B2 HfRu [No. 221] / WC / V/N 17 Å^3/atom [lab value: volume = 16.90 Å³/atom (diffraction)]
Pt₂NiAl₃ [No. 115] / r²SCAN / V/N 16 Å^3/atom
TaV2P3 [Immm], at 3 GPa / SevenNet-l3i5 (machine-learned potential) / V/N 14 Å^3/atom
Hf₂SnS₄Se₂ [No. 156], pressurized to 2 GPa / HSE06+D3 / V/N 22 Å^3/atom
stannite Cu₂CdSiTe₄ [No. 121], -1.5% isotropic strain within the (100) plane / MACE-MPA-0 (machine-learned potential) / V/N 29 Å^3/atom
Bi2Te3 [C2/m], at 1 GPa / GFN1-xTB (tight binding) / V/N 27 Å^3/atom [lab value: Bi2Te3 (R-3m) at ambient pressure: volume = 33.87 Å³/atom (diffraction)]
D022 Pd₃In / GGA-PBEsol / V/N 16 Å^3/atom
TaTiNi₂ [No. 123] / LDA / V/N 13 Å^3/atom